KNaCrO3 (#15) / PBE+U / largest on-site spin moment 2.110 μ_B
Ga4Al2P5Sb (#8), +1.6% biaxial strain in the (010) plane / vdW-DF-C09 / me* 0.31 m₀
ZnSnAsSb (#160), -2% uniaxial strain along [1-100] / PBEsol / cell length a 4.203 Å / c-axis lattice parameter 21.25 Å / mass per unit volume 5.756 g/cm3 / avg. NN distance rNN 2.571 Å / minimum distance from As to its nearest neighbors 2.459 Å / longest As–X distance (X = first-shell neighbor) 2.592 Å
Mo3WS5Se3 (P3m1), +1.6% biaxial strain in the (0001) plane, other dimensions held / GFN1-xTB (tight binding) (remark: doubtful: it relaxed to a cell whose proportions differ from the given one's by over 8%) / strain-induced change in total energy 5.263 meV/atom / mean in-plane stress (negative in compression) 2.829 GPa
wurtzite GaP (P63mc) / HSE06@PBE / calculated minimum direct energy gap 2.161 eV [measured: GaP (wurtzite, P63mc): band gap = 2.13 eV (nanostructure, 4 K)]
TiTaMo4 (Amm2), +2.4% uniaxial strain along [001] / PBEsol / N(E) within ~0.2 eV of EF 0.660 states/eV per atom
half-Heusler MgNiBi (#216) / r²SCAN (remark: without LO-TO splitting) / highest Γ-point phonon frequency 227 cm^-1
W6GaAl (#200) / MACE-MPA-0 (machine-learned potential) (remark: without LO-TO splitting) / highest Γ-point phonon frequency 344 cm^-1